Calculated properties

Crystal	Symmetry	System	Functional	Result	measured
Sn3Zn3As4	P-42m, tetragonal	under an applied pressure of 2 GPa	DFT (PBE)	lattice constant a 6.370 Å; lattice constant c 6.296 Å; density 5.537 g/cm³; mean distance to the nearest neighbour 2.677 Å; shortest distance from Zn to its first shell of neighbours 2.558 Å; longest distance from Zn to its first shell of neighbours 2.602 Å	-
YScAlN3	P3m1, trigonal	uniaxial strain ∥ [1-100]: +1.6%	DFT (PBE)	lattice constant a 3.243 Å; lattice constant c 7.760 Å; density 4.822 g/cm³; mean distance to the nearest neighbour 2.219 Å; shortest distance from Y to its first shell of neighbours 2.359 Å; longest distance from Y to its first shell of neighbours 2.381 Å	-
MgCu3S4	P4mm	at 12 GPa	DFT (PBE)	lattice constant a 6.177 Å; lattice constant c 3.212 Å; density 4.651 g/cm³; mean distance to the nearest neighbour 2.308 Å; shortest distance from S to its first shell of neighbours 2.260 Å; longest distance from S to its first shell of neighbours 2.267 Å	-
Ba4Ni6SO16	Fmm2, orthorhombic	-	PBE+U	lattice constant a 13.83 Å; lattice constant b 13.85 Å; lattice constant c 9.800 Å	-
Sn2GeSeTe2	P3m1	-	DFT (PBE)	lattice constant a 4.339 Å; lattice constant c 11.00 Å; density 5.965 g/cm³; mean distance to the nearest neighbour 2.947 Å; shortest distance from Sn to its first shell of neighbours 2.895 Å; longest distance from Sn to its first shell of neighbours 3.372 Å	-
InSb	R-3m	at 2 GPa	r2SCAN meta-GGA	lattice constant a 3.341 Å; lattice constant c 16.26 Å; density 7.499 g/cm³; mean distance to the nearest neighbour 3.326 Å; mean distance from the In site to its 12 nearest neighbours 3.333 Å	InSb (F-43m) at ambient pressure: density = 5.78 g/cm³ (300 K)
Rb2CsScF6	I4/m, tetragonal	-	r2SCAN meta-GGA	lattice constant a 6.497 Å; lattice constant c 9.703 Å; density 3.753 g/cm³; mean distance to the nearest neighbour 2.273 Å; shortest distance from Rb to its first shell of neighbours 2.860 Å; longest distance from Rb to its first shell of neighbours 2.860 Å	-
CoFe	Cmmm, orthorhombic	uniaxial strain ∥ [001]: -0.5%	DFT (PBEsol)	lattice constant a 2.790 Å; lattice constant b 3.973 Å; lattice constant c 3.919 Å; density 8.776 g/cm³; mean distance to the nearest neighbour 2.405 Å; shortest distance from Fe to its first shell of neighbours 2.405 Å	unstrained CoFe (wairauite, Pm-3m): density = 8.23 g/cm³ (calculated from X-ray cell)
BaCaHf2O6	P4/mmm, tetragonal	under an applied pressure of 10 GPa	r2SCAN meta-GGA	lattice constant a 4.048 Å; lattice constant c 8.090 Å; density 7.897 g/cm³; mean distance to the nearest neighbour 2.177 Å; mean distance from the Hf site to its 6 nearest neighbours 2.024 Å	-
rhombohedral Sb	R-3m, rhombohedral	biaxial ε_∥ = +1%, (0001) plane	DFT (PBEsol)	lattice constant a 4.369 Å; lattice constant c 10.93 Å; density 6.715 g/cm³; mean distance to the nearest neighbour 2.944 Å; shortest distance from Sb to its first shell of neighbours 2.944 Å; longest distance from Sb to its first shell of neighbours 3.298 Å	unstrained Sb (grey, R-3m): density = 6.68 g/cm³ (293 K); unstrained Sb (rhombohedral, R-3m): a = 4.307, c = 11.273 Å (hexagonal axes)
HfW2NbO8	P2/m	-	DFT (PBEsol)	lattice constant a 4.919 Å; lattice constant b 2.881 Å; lattice constant c 9.832 Å; density 9.144 g/cm³; mean distance to the nearest neighbour 1.993 Å; β of the conventional cell 90.90 °	-
β-LiAl	Fd-3m	at 2.5 GPa	r2SCAN meta-GGA	lattice constant a 6.238 Å; density 1.856 g/cm³; mean distance to the nearest neighbour 2.701 Å; shortest distance from Al to its first shell of neighbours 2.701 Å; longest distance from Al to its first shell of neighbours 2.701 Å; change in volume -4.222 %	LiAl (δ, cubic, Fd-3m) at ambient pressure: density = 1.725 g/cm³; LiAl (δ, cubic, Fd-3m) at ambient pressure: a = 6.37 Å
TaMoCo6	P4/mmm, tetragonal	-	DFT (PBE)	lattice constant a 3.609 Å; lattice constant c 7.222 Å; density 11.13 g/cm³; mean distance to the nearest neighbour 2.527 Å; shortest distance from Ta to its first shell of neighbours 2.552 Å; longest distance from Ta to its first shell of neighbours 2.587 Å	-
CdZnSnO4	Imma, orthorhombic	uniaxial strain ∥ [100]: -1.5%	DFT (PBEsol)	lattice constant a 6.078 Å; lattice constant b 6.427 Å; lattice constant c 9.133 Å; density 6.712 g/cm³; mean distance to the nearest neighbour 2.051 Å; shortest distance from Zn to its first shell of neighbours 1.975 Å	-
HfZrTi2Ge4Si4	C222	+1.5% uniaxial strain along [010]	r2SCAN meta-GGA	lattice constant a 8.635 Å; lattice constant b 8.981 Å; lattice constant c 5.014 Å; density 6.562 g/cm³; mean distance to the nearest neighbour 2.653 Å; shortest distance from Ti to its first shell of neighbours 2.681 Å	-
CoNiSi4	C2/m	-0.8% biaxial strain in the (001) plane	DFT (PBEsol)	lattice constant a 12.41 Å; lattice constant b 3.739 Å; lattice constant c 6.580 Å; density 5.073 g/cm³; mean distance to the nearest neighbour 2.288 Å; shortest distance from Ni to its first shell of neighbours 2.300 Å	-
AgCuIn	I4mm, tetragonal	uniaxial strain ∥ [001]: +1%	r2SCAN meta-GGA	lattice constant a 3.264 Å; lattice constant c 9.506 Å; density 9.387 g/cm³; mean distance to the nearest neighbour 2.729 Å; shortest distance from In to its first shell of neighbours 2.771 Å; longest distance from In to its first shell of neighbours 3.264 Å	-
CuRhAl	Pmmm, orthorhombic	-	DFT (PBEsol)	lattice constant a 2.823 Å; lattice constant b 4.010 Å; lattice constant c 4.164 Å; density 6.813 g/cm³; mean distance to the nearest neighbour 2.473 Å	-
Sm5Fe2Bi6	Pbam	-	DFT (PBE)	lattice constant a 11.99 Å; lattice constant b 14.62 Å; lattice constant c 4.413 Å	-
Na4Cr4PAs3	Pmm2	+0.8% uniaxial strain along [001]	DFT (PBEsol)	lattice constant a 4.031 Å; lattice constant b 8.063 Å; lattice constant c 6.829 Å; density 4.158 g/cm³; mean distance to the nearest neighbour 2.601 Å; shortest distance from Na to its first shell of neighbours 3.049 Å	-
La2AuAgAl6	P4mm, tetragonal	uniaxial strain ∥ [010]: +1%	DFT (PBEsol)	lattice constant a 4.358 Å; lattice constant c 10.90 Å; density 5.974 g/cm³; mean distance to the nearest neighbour 2.669 Å; shortest distance from Al to its first shell of neighbours 2.489 Å; longest distance from Al to its first shell of neighbours 2.707 Å	-
MnP-type PtSi	-	uniaxial strain ∥ [010]: -1%	DFT (PBEsol)	lattice constant a 5.603 Å; lattice constant b 3.572 Å; lattice constant c 5.936 Å; density 12.48 g/cm³; mean distance to the nearest neighbour 2.425 Å; shortest distance from Pt to its first shell of neighbours 2.425 Å	PtSi (Pnma): a = 5.61, b = 3.6, c = 5.95 Å (powder, X-ray diffraction, on the paper's own axes); unstrained PtSi (MnP type, Pnma): density = 12.4 g/cm³
GaAlO3	R-3, rhombohedral	under an applied pressure of 4.5 GPa	DFT (PBEsol)	lattice constant a 4.858 Å; lattice constant c 13.16 Å; density 5.358 g/cm³; mean distance to the nearest neighbour 1.871 Å; shortest distance from O to its first shell of neighbours 1.863 Å; longest distance from O to its first shell of neighbours 2.088 Å	-
MnCoNi6	P4/mmm, tetragonal	uniaxial strain ∥ [001]: -0.5%	DFT (PBE)	lattice constant a 3.551 Å; lattice constant c 7.079 Å; density 8.668 g/cm³; mean distance to the nearest neighbour 2.486 Å; shortest distance from Mn to its first shell of neighbours 2.511 Å; longest distance from Mn to its first shell of neighbours 2.536 Å	-
Gd2PdGa8Al4	P4/nbm	-	PBE+U	lattice constant a 6.049 Å; lattice constant c 15.74 Å	-
ordered SnSe0.75S1.25	Cm, monoclinic	biaxial ε_∥ = +1.5%, (001) plane	PBE+D3(BJ)	lattice constant a 13.11 Å; lattice constant b 7.578 Å; lattice constant c 5.806 Å; density 5.020 g/cm³; mean distance to the nearest neighbour 2.638 Å; shortest distance from Sn to its first shell of neighbours 2.609 Å	-
Li8SrCaB4O12	P2/m, monoclinic	-	DFT (PBE)	lattice constant a 8.383 Å; lattice constant b 3.551 Å; lattice constant c 9.244 Å; density 2.526 g/cm³; mean distance to the nearest neighbour 1.651 Å; β of the conventional cell 91.28 °	-
BiNbTe4	Imma	-0.5% biaxial strain in the (010) plane	r2SCAN meta-GGA	lattice constant a 7.630 Å; lattice constant b 8.952 Å; lattice constant c 12.13 Å; density 6.511 g/cm³; mean distance to the nearest neighbour 2.861 Å; shortest distance from Te to its first shell of neighbours 2.810 Å	-
chalcopyrite ZnGeAs2	I-42d, tetragonal	biaxial ε_∥ = +3%, (001) plane	r2SCAN meta-GGA	lattice constant a 5.844 Å; lattice constant c 10.89 Å; density 5.142 g/cm³; mean distance to the nearest neighbour 2.468 Å; shortest distance from Ge to its first shell of neighbours 2.462 Å; longest distance from Ge to its first shell of neighbours 2.462 Å	unstrained ZnGeAs2 (I-42d): density = 5.26 g/cm³ (298 K, pycnometry); unstrained ZnGeAs2 (chalcopyrite, I-42d): a = 5.672, c = 11.153 Å (298 K)
V6PN2	P-31m	-	DFT (PBEsol)	lattice constant a 5.147 Å; lattice constant c 4.559 Å; density 5.789 g/cm³; mean distance to the nearest neighbour 2.007 Å; shortest distance from N to its first shell of neighbours 1.979 Å; longest distance from N to its first shell of neighbours 1.979 Å	-
Ni2Bi3Sb	P21	-	DFT (PBE)	lattice constant a 6.509 Å; lattice constant b 6.506 Å; lattice constant c 6.510 Å; β of the conventional cell 91.00 °	-
BiFeO3	P4mm	-0.8% biaxial strain in the (001) plane	rev-vdW-DF2	lattice constant a 3.685 Å; lattice constant c 4.797 Å; density 7.976 g/cm³; mean distance to the nearest neighbour 1.993 Å; shortest distance from O to its first shell of neighbours 1.858 Å; longest distance from O to its first shell of neighbours 1.961 Å	unstrained BiFeO3 (R3c): density = 8.4 g/cm³